According to r2SCAN, SrIr2GeAs (No. 129) has an enthalpy of formation of -0.68 eV per atom.
According to r2SCAN, Fe2(NH3)2S3 (No. 155) has an enthalpy of formation of -0.42 eV per atom.
According to r2SCAN, Na5YO4 (No. 18) has an enthalpy of formation of -1.93 eV per atom.
At the HSEsol level, RbAuI3 (No. 139) shows an enthalpy of formation of -0.73 eV per atom.
According to r2SCAN, orthorhombic Ca2Si has an enthalpy of formation of -0.55 eV per atom. Experiment gives Ca2Si (Pnma) a formation enthalpy of -168 kJ/mol (powder, 298 K, Knudsen effusion mass spectrometry and microbalance).
According to r2SCANh, LaCuOSe (No. 129) has an enthalpy of formation of -2.29 eV per atom.
According to r2SCAN, IrAu3Zn4 (No. 139) has an enthalpy of formation of -0.23 eV per atom.
According to r2SCAN+rVV10, LiInI2 (No. 140) has an enthalpy of formation of -0.92 eV per atom.
According to r2SCAN+rVV10, RbTlBr3 (No. 14) has an enthalpy of formation of -1.25 eV per atom.
According to r2SCAN, CuMg9O10 (No. 12) has an enthalpy of formation of -2.72 eV per atom.
At the r2SCAN level, BaCu2Fe2S5 (No. 74) shows an enthalpy of formation of -0.77 eV per atom.
At the r2SCAN level, Yb2Ga (No. 62) shows an enthalpy of formation of -0.48 eV per atom.